First-principles data

Compound  Space group  Case  Theory  Remark  Result  experimental value
Sn3GeO8  Pmmm  -  DFT-LDA  -  calculated direct band gap 0.739 eV  -
K2AgMnF6  Fm-3m  on the lattice of Rb2AgMnF6  DFT (PBEsol)  -  D(E) averaged from about 0.2 eV below to about 0.2 eV above EF 0.208 states/eV per atom; electron spin polarization in an energy window around EF 100 %; largest atomic spin magnetic moment 3.748 Bohr magnetons  -
Ti-Pd-Ag-In compound TiPdAgIn  F-43m  -  PET-MAD-S 1.6 (machine-learned potential)  -  second-order elastic constant C11 116.4 GPa; second-order elastic constant C12 117.2 GPa; second-order elastic constant C44 78.09 GPa  -
RbCSeF3  P2_1/c  -  PBE+D3(BJ)  -  calculated band-gap energy 3.74 eV  -
NaLi2CuTiSe4  P-42m  at a pressure of 1 GPa  DFT (PBE)  -  calculated direct band gap 1.876 eV  -
lithium vanadium chromium oxide (Li2VCrO4)  C2/m  +3% [001] uniaxial strain, lateral dimensions fixed  PET-OMat-S (machine-learned potential)  -  E(ε) − E(0) 6.906 meV atom⁻¹; uniaxial stress σ (positive in tension) 7.646 GPa  -
B2 HfRu  -  -  DFT (PBE)  -  volume 17.1 Å^3/atom  volume 16.77 Å³/atom (diffraction)
ordered Sn0.5Si0.5O2  Cmmm  -  DFT (PBE)  -  calculated band-gap energy 1.88 eV  -
titanium silicide (TiSi)  Cmmm  biaxially strained by +1.2% in the (100) plane  DFT (PBEsol)  -  maximum distance from Si to its first-shell neighbors 2.833 Å; εzz (z normal to the (100) plane) -1.266 %  -
FeNi2TeO6  R3  biaxially strained by +1% in the (0001) plane  DFT (PBE)  not the ground state; doubtful  D(E) averaged from about 0.2 eV below to about 0.2 eV above EF 0.253 states/eV per atom; electron spin polarization in an energy window around EF -91.22 %; largest atomic spin magnetic moment 3.829 Bohr magnetons; E(ε) − E(0) 1.817 meV atom⁻¹  -
iron selenide (Fe3Se4)  C2/m  biaxially strained by +1.6% in the (010) plane  DFT (PBEsol)  -  volume 15.7 Å^3/atom  unstrained Fe3Se4 (C2/m): volume 17.70 Å³/atom (diffraction)
indium gallium aluminum arsenide (InGaAlAs3)  Cm  -  GFN1-xTB (tight binding)  -  volume 23.5 Å^3/atom  -
defect chalcopyrite CdIn2Te4  I-4  -0.8% uniaxial strain along [001]  DFT (PBEsol)  -  cell length a 6.253 Å; unit-cell parameter c 12.32 Å; volumetric mass density 5.876 g/cc; average nearest-neighbour interatomic distance 2.807 Å; smallest first-neighbour distance of cadmium 2.820 Å; maximum distance from Cd to its first-shell neighbors 2.820 Å  unstrained CdIn2Te4 (defect chalcopyrite, I-4): density 5.9 g/cm³; unstrained CdIn2Te4 (thiogallate, I-4): a = 6.205, c = 12.4 Å
ordered Sr0.5Ca0.5O  R-3m  at a pressure of 6 GPa  PW91  without LO-TO splitting  ω_max(Γ) 467 cm⁻¹  -
Co-Fe compound CoFe  Cmmm  uniaxially strained by +3% along [100]  DFT (PBEsol)  -  cell length a 2.873 Å; b-axis length 3.955 Å; unit-cell parameter c 3.910 Å; volumetric mass density 8.580 g/cc; average nearest-neighbour interatomic distance 2.426 Å; smallest first-neighbour distance of iron 2.426 Å  unstrained CoFe (wairauite, Pm-3m): density 8.2 g/cm³
B1 AlN  -  -  DFT (PBE)  -  energy relative to wurtzite 177.3 meV atom⁻¹  -
InGaP2  P-4m2  -  DFT (PBE)  -  second-order elastic constant C13 49.13 GPa; second-order elastic constant C33 104.9 GPa; second-order elastic constant C44 49.36 GPa; VRH Poisson's ratio 0.256; Vickers hardness HV from an empirical formula 5.891 GPa; polycrystalline P-wave velocity 5.232 km/s  -
Ti-Cr-Al-Sn compound Ti4Cr2AlSn  R-3m  constrained to the Ti4Mo2AlSn lattice  DFT (PBEsol)  doubtful  D(E) averaged from about 0.2 eV below to about 0.2 eV above EF 0.580 states/eV per atom  -
cobalt boride (CoB)  Pnma  at a pressure of 10 GPa  r2SCAN meta-GGA  -  melting temperature Tm 2050 K  CoB (orthorhombic, Pnma) at ambient pressure: melting point 1460 °C
WMoS2Se2  -  2D slab  rev-vdW-DF2  -  electron affinity (EA) 4.11 eV  -
TaSbO5  I4mm  -  DFT (PBEsol)  -  volume 18.4 Å^3/atom  -
WC-type MoN  P-6m2  -  AM05  -  D(E) averaged from about 0.2 eV below to about 0.2 eV above EF 0.530 states/eV per atom; mean Fermi velocity ⟨vF⟩ 6.399 10⁵ m/s  -
indium gallium aluminum phosphide (InGaAlP3)  P3m1  -  PET-OMAD-S (machine-learned potential)  without LO-TO splitting  ω_max(Γ) 426 cm⁻¹  -
PbSi5C5Sn  P3m1  -  SevenNet-l3i5 (machine-learned potential)  -  second-order elastic constant C44 27.26 GPa; VRH Poisson's ratio 0.306; polycrystalline P-wave velocity 6.060 km/s; isotropic aggregate VS 3.202 km/s; ΘD (elastic) 444.9 K  -